Calculated properties

compound & space group & system & theory & remark & result & experimental value \\
\hline
Li2AuGe & F-43m, No. 216 & uniaxial ε_[001] = +1.6%, ε⊥ = 0 & RPBE & - & average DOS within approximately ±0.2 eV of the Fermi level 0.259 states/eV per atom; average electron speed at the Fermi level 9.638 10⁵ m/s & - \\
LaPd2Si2 & I4/mmm, No. 139 & - & LAK & - & average DOS within approximately ±0.2 eV of the Fermi level 0.459 states/eV per atom & - \\
TiPdGe & P-62m, No. 189 & - & r2SCAN+rVV10 & doubtful: it includes the strain energy of another functional's geometry & ΔHf -0.73 eV/atom & - \\
ordered Al0.25In0.75As & P-43m, No. 215 & - & DFT (LDA) & doubtful: it includes the strain energy of another functional's geometry & ΔHf -0.24 eV/atom & - \\
Hf2ZrC3 & C2/m & - & DFT (r2SCAN) & - & cell volume per atom 12.7 Å^3/atom & - \\
Sb & Pm-3m & - & PW91 & doubtful & average DOS within approximately ±0.2 eV of the Fermi level 0.516 states/eV per atom & - \\
ordered Ge0.2Si0.8 & R3m, No. 160 & (0001)-plane biaxial strain: +1.5% & DFT (PBEsol) & - & computed minimum direct band gap 0.863 eV & - \\
SnGeSi6O16 & C2, No. 5 & (010)-plane biaxial strain: -2% & LAK & - & computed minimum direct band gap 4.676 eV & - \\
HfVN2 & P-6m2 & - & DFT (r2SCAN) & - & density 8.919 g/cm^3; mean nearest-neighbour (NN) spacing 2.064 Å; cell length a 3.575 Å; c-axis length 4.330 Å; V-site bond length averaged over the 4 nearest neighbours 2.089 Å & - \\
RhPtAl2 & C2/m, No. 12 & - & DFT (PBEsol) & - & lowest zone-centre optic mode frequency (negative when imaginary) 115.0 cm^-1 & - \\
LiPdGaF6 & P-31c, No. 163 & (0001)-plane biaxial strain: +2% & DFT (r2SCAN) & - & average DOS within approximately ±0.4 eV of the Fermi level 0.566 states/eV per atom; elastic strain energy 2.845 meV atom⁻¹; ⟨σ∥⟩ (tension positive) 2.190 GPa & - \\
B6N5Sb & R32, No. 155 & - & PBE0@PBE & - & computed minimum direct band gap 2.304 eV & - \\
Fe2Ni & I4/mmm, No. 139 & at 3 GPa & DFT (PBE) & - & volumetric strain -1.755 % & - \\
BaCoF4 & Cmc21 & +1% biaxial strain in the (001) plane & DFT (PBEsol) & - & maximum spin magnetic moment on a single atom 2.678 μ_B; elastic strain energy 0.528 meV atom⁻¹; ⟨σ∥⟩ (tension positive) 0.804 GPa & unstrained BaCoF4 (Cmc21): ordered moment = 3.4 μB (for Co, 4.7 K) \\
Cr3O & P-31c, No. 163 & +2.4% axial strain in the [0001] direction & DFT (PBEsol) & doubtful & strain averaged over the two transverse directions -1.006 % & - \\
YAgGe & P-62m, No. 189 & - & DFT (PBEsol) & - & cell volume per atom 19.9 Å^3/atom & - \\
ordered Ge1.5Si1.5N4 & R3, No. 146 & -0.75% axial strain in the [0001] direction & DFT (PBEsol) & - & cell volume per atom 10.4 Å^3/atom & - \\
Hf2TiSiO8 & I-4m2 & -1.2% uniaxial strain along [110] & AM05 & - & cell volume per atom 11.3 Å^3/atom & - \\
AsSbCl3I3 & P3, No. 143 & - & MACE-MPA-0+D3(BJ) (machine-learned potential) & - & modulus of rigidity (Hill average) 4.29 GPa; Young's modulus (Voigt–Reuss–Hill average) 10.53 GPa; stiffness matrix element C11 13.60 GPa; stiffness matrix element C12 1.77 GPa; stiffness matrix element C13 4.24 GPa; stiffness matrix element C33 10.39 GPa & - \\
Ba2VPtO6 & Fm-3m, No. 225 & - & DFT (r2SCAN) & - & net spin moment 0.08 μ_B/atom & - \\
Al8C3Sn3 & C2/m, No. 12 & - & PET-OMat-S (machine-learned potential) & without LO-TO splitting & highest Γ-point phonon frequency 719 cm^-1 & - \\
FeNiGe2 & Pmc21 & -0.75% biaxial strain in the (001) plane & PET-OMat-S (machine-learned potential) & - & elastic strain energy 0.754 meV atom⁻¹; ⟨σ∥⟩ (tension positive) -1.226 GPa & - \\
1T-titanium diselenide & - & at 3 GPa & optB88-vdW & - & cell volume per atom 21.0 Å^3/atom & TiSe2 (P-3m1) at ambient pressure: volume = 21.60 Å³/atom (diffraction) \\
In2GaAlO6 & P-6m2 & - & GW (G₀W₀@PBE) & - & computed energy gap 3.07 eV & - \\
ordered Hf0.5Zr0.5Se2 & P2_1/m, No. 11 & - & DFT (PBEsol) & - & average distance from the Se site to the atoms in its nearest-neighbour shell 3.028 Å & - \\
Th2PtAu3 & P-6m2 & - & DFT (r2SCAN) & - & average DOS within approximately ±0.2 eV of the Fermi level 0.694 states/eV per atom & - \\
TiAl & P-6m2 & +2% biaxial strain in the (0001) plane & DFT (PBE) & without LO-TO splitting & highest Γ-point phonon frequency 338 cm^-1 & - \\
ScNbSe4 & P-6m2 & - & vdW-DF & - & lowest zone-centre optic mode frequency (negative when imaginary) 24.12 cm^-1 & - \\
ordered Nb0.5Ta0.5C & P-6m2, No. 187 & - & DFT (PBE) & - & average DOS within approximately ±0.2 eV of the Fermi level 0.462 states/eV per atom; average electron speed at the Fermi level 5.834 10⁵ m/s; orientationally averaged unscreened plasma frequency 6.220 eV; Drude ħω_p (ab-plane component) 5.485 eV; intraband plasma frequency ωp (E ∥ c) 7.474 eV; orientationally averaged ρλ figure of merit 8.856 10⁻¹⁶ Ω m² & - \\
ordered Ge0.25Si0.75 & R3m, No. 160 & +2.4% axial strain in the [0001] direction & DFT (PBEsol) & - & computed minimum direct band gap 1.185 eV & - \\
cubic calcium ruthenium trioxide & Pm-3m, No. 221 & - & DFT (r2SCAN) & not the ground state & net spin moment 0.42 μ_B/atom & - \\
InGaO3 & R32, No. 155 & (10-10)-plane biaxial strain: -0.75% & DFT (PBE) & - & cell volume per atom 11.5 Å^3/atom & unstrained InGaO3 (P63/mmc): volume = 11.42 Å³/atom (diffraction) \\